First-principles data

At the PET-OMat-S (machine-learned potential) level, perovskite SrVO3 shows a Voigt–Reuss–Hill shear modulus of 74.60 GPa, a Young's modulus (Voigt–Reuss–Hill average) of 194.1 GPa, an elastic stiffness c11 of 231.8 GPa, an elastic stiffness c12 of 128.0 GPa, an elastic stiffness c44 of 95.14 GPa and a VRH Poisson's ratio of 0.301. In the lab, SrVO3 (Pm-3m) shows a shear modulus of 90 GPa and a Young's modulus of 224 GPa. According to DFT (LDA), w-BN has a Voigt–Reuss–Hill shear modulus of 405.3 GPa, a Young's modulus (Voigt–Reuss–Hill average) of 905.4 GPa, an elastic stiffness c11 of 980.0 GPa, an elastic stiffness c12 of 137.3 GPa and an elastic stiffness c13 of 57.07 GPa. Measurements on BN (hexagonal, P63/mmc) find a Young's modulus of 35 GPa (ceramic, hot-pressed, perpendicular direction). Measurements on BN (zincblende, F-43m) find a shear modulus of 399 GPa (single crystal, Brillouin scattering). At the SevenNet-l3i5 (machine-learned potential) level, Mg6TeSO12 (space group R-3) shows a Voigt–Reuss–Hill shear modulus of 64.71 GPa, a Young's modulus (Voigt–Reuss–Hill average) of 167.9 GPa, an elastic stiffness c11 of 240.2 GPa, an elastic stiffness c12 of 106.1 GPa, an elastic stiffness c13 of 84.80 GPa and an elastic stiffness c33 of 216.5 GPa. According to SevenNet-0 (machine-learned potential), In2GaAlSb4 (indium gallium aluminum antimonide) (space group P3m1) has a Voigt–Reuss–Hill shear modulus of 13.20 GPa, a Young's modulus (Voigt–Reuss–Hill average) of 35.66 GPa, an elastic stiffness c11 of 56.61 GPa, an elastic stiffness c12 of 31.90 GPa, an elastic stiffness c13 of 29.43 GPa and an elastic stiffness c33 of 63.55 GPa. According to PET-OMat-S (machine-learned potential), Ge7C (space group P3m1) has a Voigt–Reuss–Hill shear modulus of 43.48 GPa, a Young's modulus (Voigt–Reuss–Hill average) of 107.0 GPa, an elastic stiffness c11 of 120.8 GPa, an elastic stiffness c12 of 44.80 GPa, an elastic stiffness c13 of 25.11 GPa and an elastic stiffness c33 of 164.1 GPa. At the DFT-PBE level, SnSiO4 (space group F-43m) shows a Voigt–Reuss–Hill shear modulus of 22.55 GPa, a Young's modulus (Voigt–Reuss–Hill average) of 62.73 GPa, an elastic stiffness c11 of 110.6 GPa, an elastic stiffness c12 of 88.58 GPa and an elastic stiffness c44 of 36.30 GPa. According to DFT-PBEsol, B2AlSb3 (space group C2221) has a Voigt–Reuss–Hill shear modulus of 54.11 GPa, a Young's modulus (Voigt–Reuss–Hill average) of 132.8 GPa, a VRH Poisson's ratio of 0.227, an empirical Vickers hardness estimate of 8.171 GPa and a polycrystalline longitudinal sound velocity of 5.332 km/s. According to DFT-PBE, zinc-blende GaP has a Voigt–Reuss–Hill shear modulus of 49.08 GPa, a Young's modulus (Voigt–Reuss–Hill average) of 122.0 GPa, an elastic stiffness c11 of 125.2 GPa, an elastic stiffness c12 of 55.88 GPa, an elastic stiffness c44 of 62.00 GPa and a VRH Poisson's ratio of 0.243. In experiments on it, the shear modulus is 55.3 GPa (isotropic average of measured elastic constants), the Young's modulus is 140 GPa, the C11 is 143.9 GPa (zinc blende), the C12 is 62.03 GPa (zinc blende, 300 K), the C44 is 70.5 GPa (single crystal, 298 K) and the Poisson's ratio is 0.244 (isotropic average of measured elastic constants).